Compound & Symmetry & measured & Functional & Remark & Mean atomic volume [Å³/atom] \\
\hline
NaTl-type InLi & - & volume 19.53 Å³/atom (diffraction) & r2SCAN+D3 & - & 19 \\
B$_3$Ba$_6$BiS$_{12}$ & P2$_1$/c, no. 14 & volume 25.68 Å³/atom (293 K, diffraction) & r2SCAN0 & - & 26 \\
1T-VSe2 & P-3m1 & - & vdW-DF3-opt2 & - & 20 \\
FePb$_4$S$_{14}$Sb$_6$ & P2$_1$/c, no. 14 & volume 23.81 Å³/atom (diffraction) & AM05 & - & 23 \\
Ba3MgTa2O9 & P-3m1 & volume 13.65 Å³/atom (diffraction) & DFT (LDA) & - & 13 \\
zinc-blende CdS & F-43m & volume 24.81 Å³/atom (diffraction) & vdW-DF3-opt2 & - & 25 \\
As$_2$Mn$_2$Zn & P$\bar{3}$m1, no. 164 & volume 19.13 Å³/atom (diffraction) & vdW-DF2 & it relaxed far from the starting structure & 28 \\
rocksalt NTb & - & volume 15.01 Å³/atom (diffraction) & HSE06+D3 & - & 14 \\
mullite-type BiMn$_2$O$_5$ & - & volume 11.59 Å³/atom (diffraction) & BLYP & - & 12 \\
CdI2-type Cl$_2$V & - & - & optB86b-vdW & - & 20 \\
AlCl3 & C2/m & volume 22.09 Å³/atom (diffraction) & PET-OMATPES (a learned potential that was trained on r2SCAN), at its own relaxed structure and not DFT's & - & 23 \\
AsNb$_2$Rb$_3$Se$_{11}$ & Cc, no. 9 & volume 29.12 Å³/atom (diffraction) & BEEF-vdW & - & 32 \\